First-principles data

| Crystal | Symmetry | Case | Functional | Result | experiment |
|---|---|---|---|---|---|
| Cd2PPbSb3Sn | No. 1 | - | DFT (LDA) | N(E) within ~0.2 eV of EF 0.046 states/eV per atom | - |
| ordered Sn0.2Ge0.8 | No. 74 | +1.2% (100) biaxial strain | SOGGA | N(E) within ~0.2 eV of EF 0.075 states/eV per atom | - |
| FeNi2Te4 | C2/m | +1% biaxial strain in the (001) plane | PBEsol+SOC | N(E) within ~0.2 eV of EF 0.842 states/eV per atom | - |
| ordered LaSn0.25Ge0.75 | No. 8 | -3% (010) biaxial strain | DFT-HSE06 | N(E) within ~0.2 eV of EF 0.696 states/eV per atom; ΔE vs. the undeformed cell 24.88 meV/atom; mean in-plane stress σ∥ (positive = tensile) -4.774 GPa | - |
| CuInLa2Si2 | No. 187 | cell parameters taken from La2AgCuSi2 | DFT (LDA) | N(E) within ~0.2 eV of EF 0.711 states/eV per atom | - |
| hcp Ni | - | - | BLYP | N(E) within ~0.2 eV of EF 2.182 states/eV per atom; mean magnitude of the group velocity on the Fermi surface 1.835 10⁵ m/s; spin polarization P close to the Fermi level -84.38 %; max. atomic spin moment ms 0.652 Bohr magnetons | Ni (Fm-3m): ordered moment = 0.62 μB (for Ni, neutron scattering) |
| ordered Hf0.75Ti0.25C | No. 47 | - | LAK | N(E) within ~0.2 eV of EF 0.113 states/eV per atom | - |
| ScPt2In | Cmcm | - | DFT-r2SCAN | N(E) within ~0.2 eV of EF 0.453 states/eV per atom | - |
| B2CrMo | No. 38 | - | WC | N(E) within ~0.2 eV of EF 0.591 states/eV per atom; mean magnitude of the group velocity on the Fermi surface 4.042 10⁵ m/s | - |
| Al2Au5Zn | No. 65 | - | HISS | N(E) within ~0.2 eV of EF 0.153 states/eV per atom | - |
| Cu2Ga3La | No. 191 | +0.8% (10-10) biaxial strain | HISS | N(E) within ~0.2 eV of EF 0.224 states/eV per atom; ΔE vs. the undeformed cell 1.125 meV/atom; mean in-plane stress σ∥ (positive = tensile) 1.399 GPa | - |
| TiNbCu | P4/nmm | - | DFT-PBEsol | N(E) within ~0.2 eV of EF 0.873 states/eV per atom; Drude plasma energy ħω_p averaged over directions 5.146 eV; in-plane Drude plasma frequency 5.735 eV; intraband plasma frequency ωp (E ∥ c) 3.698 eV; directionally averaged resistivity–mean free path product 7.964 10⁻¹⁶ Ω m²; in-plane ρλ product 6.373 10⁻¹⁶ Ω m² | - |
| CoGeN2 | No. 194 | - | WC | N(E) within ~0.2 eV of EF 0.812 states/eV per atom | - |
| Sc3NiAl5 | P-62m | - | DFT (LDA) | N(E) within ~0.2 eV of EF 0.367 states/eV per atom | - |
| OPdTi2Zr | No. 140 | - | HISS | N(E) within ~0.2 eV of EF 0.507 states/eV per atom | - |
| Hf2MoPd | No. 123 | - | AM05 | N(E) within ~0.2 eV of EF 0.687 states/eV per atom; mean magnitude of the group velocity on the Fermi surface 4.137 10⁵ m/s | - |
| YZrCu2Ga2 | P-6m2 | - | r²SCAN+SOC | N(E) within ~0.2 eV of EF 0.765 states/eV per atom | - |
| YScZnAg | F-43m | - | LDA (VWN) | N(E) within ~0.2 eV of EF 1.015 states/eV per atom; mean magnitude of the group velocity on the Fermi surface 3.114 10⁵ m/s | - |
| C4Hf2NbTa | No. 139 | - | DFT-HSE06 | N(E) within ~0.2 eV of EF 0.227 states/eV per atom | - |
| Mo3Rh | P63/mmc | - | DFT-HSE06 | N(E) within ~0.2 eV of EF 0.927 states/eV per atom | - |
| C2InSnV4 | No. 187 | - | DFT-HSE06 | N(E) within ~0.2 eV of EF 0.486 states/eV per atom | - |
| BCSc | No. 194 | - | TASK | N(E) within ~0.2 eV of EF 0.114 states/eV per atom | - |
| YLaSi2 | Pmc21 | - | DFT-r2SCAN | N(E) within ~0.2 eV of EF 0.614 states/eV per atom | - |
| 1T-S2Ti | - | under uniaxial strain of +1% in the [11-20] direction | AM05 | N(E) within ~0.2 eV of EF 0.158 states/eV per atom; mean magnitude of the group velocity on the Fermi surface 2.633 10⁵ m/s | - |